Computed values

## quadruple perovskite Cu3Fe4LaO12
r2SCAN+U results
largest atomic magnetic moment: 3.92 μ_B
volume magnetization μ0M: 0.00 T
energy by which FM order is favored over the best competing order: -187 meV per magnetic atom
experiment: ordered moment = 4 μB (for Fe, 50 K, neutron powder diffraction)

## AlGa2Hg2InS8 (space group #5)
DFT (r2SCAN) results
net magnetization: 0.00 μB per atom

## ScPd7 (space group I4/mmm), (112) surface
DFT (r2SCAN) results
specific surface energy: 1.72 J m⁻²

## ScPdSi (space group Pnma)
DFT (r2SCAN) results
formation energy from the elements: -1.01 eV per atom

## CsVO2Cl2 (space group Pnma), (100) surface
r2SCAN+rVV10 results
specific surface energy: 0.18 J m⁻²

## Ir7Ta (space group #187), (10-10) surface plane
DFT (r2SCAN) results
specific surface energy: 2.80 J m⁻²

## Be2Zr (space group #191)
DFT (r2SCAN) results
bulk elastic modulus: 123 GPa

## VWCoNiB2 (space group Pmn21), (001) surface, no spin
DFT (r2SCAN) results
specific surface energy: 3.74 J m⁻²

## Hg2SiTe4 (space group #82)
r2SCAN+rVV10 results
cell volume per atom: 32.0 A^3/atom

## AsS6Ta3 (space group #182)
r2SCAN+rVV10 results
crystallographic density Dx: 7.22 g/cc
E_compound − E_competing phases: 85 meV/atom
cohesive energy Ec: 5.66 eV per atom
electronic DOS g(EF): 0.06 per eV per atom

## B3S6Sb (space group #146)
r2SCAN+rVV10 results
crystallographic density Dx: 3.26 g/cc
E_compound − E_competing phases: 87 meV/atom
cohesive energy Ec: 4.35 eV per atom

## perovskite CdO3V (space group #62)
DFT (r2SCAN) results
shear modulus G: 88 GPa
modulus of elasticity in tension: 233 GPa

## Mg5Se8Sr3 (space group #166)
r2SCAN+rVV10 results
cell volume per atom: 23.8 A^3/atom

## Ag6Cl8V (space group #225)
r2SCAN+rVV10 results
formation energy from the elements: -0.88 eV per atom

## C3Hf2N2TiZr2 (space group #12), Cu in dilute solid solution
DFT (r2SCAN) results
dissolution energy of copper: 2.51 eV
Cu solution enthalpy at saturation: 2.51 eV
lattice volume change per dissolved copper atom: -1.3 Å³

## NSnTi2 (space group #194)
DFT (r2SCAN) results
net magnetization: 0.00 μB per atom

## tetragonal germania, start: r²SCAN
G0W0 from r2SCAN results
smallest direct quasiparticle gap from G0W0 on top of r2SCAN: 4.50 eV
Eg,dir − Eg (G0W0 on r2SCAN): 0.00 eV
experiment: band gap = 4.68 eV (rutile)

## potassium orthovanadate (space group #198)
derived from HSE06, and from the study of self-trapping (r2SCAN, with the carrier's self-interaction removed), with any spin-orbit correction results
calculated bandgap with any SOC correction, minus the depth of the electron polaron level: 3.15 eV

## Ba3O9Ru2Sr (space group #194), (11-24) surface plane
DFT (r2SCAN) results
specific surface energy: 1.01 J m⁻²

## Ni16Si7Sm6 (space group #225)
DFT (r2SCAN) results
bulk elastic modulus: 142 GPa

## Ag2PdCl4 (space group Cmce)
G0W0 with spin-orbit coupling results
calculated energy band gap: 2.53 eV

## C9GdHf16N36Ta (space group #156)
DFT (r2SCAN) results
remark: the magnetic order is undecided
largest atomic magnetic moment: 6.83 μ_B
volume magnetization μ0M: 0.10 T
energy by which FM order is favored over the best competing order: 0.0 meV per magnetic atom

## Ac6AsS5 (space group #12)
DFT (r2SCAN) results
net magnetization: 0.00 μB per atom

## AsCs7Te2 (space group #11)
r2SCAN+rVV10 results
calculated energy band gap: 0.60 eV

## La3GaN (space group Cmcm)
DFT (r2SCAN) results
formation energy from the elements: -0.90 eV per atom

## NiRuTe4 (space group #14), (010) surface plane
r2SCAN+rVV10 results
workfunction: 4.59 eV

## Bi3O9Y (space group #162)
r2SCAN+rVV10 results
net magnetization: 0.00 μB per atom

## MgN2Zr (space group #141)
DFT (PBEsol) results
shear modulus G: 139 GPa
modulus of elasticity in tension: 338 GPa

## O7PdPr4 (space group #12)
r2SCAN+rVV10 results
formation energy from the elements: -3.16 eV per atom

## Zr3Si (space group P42/n)
DFT (r2SCAN) results
net magnetization: 0.00 μB per atom

## Hf2IrMn (space group #38), (110) surface plane
DFT (r2SCAN) results
specific surface energy: 1.89 J m⁻²

## Ge2I6Zn (space group #8)
DFT (r2SCAN) results
crystallographic density Dx: 4.70 g/cc
E_compound − E_competing phases: 38 meV/atom
cohesive energy Ec: 2.26 eV per atom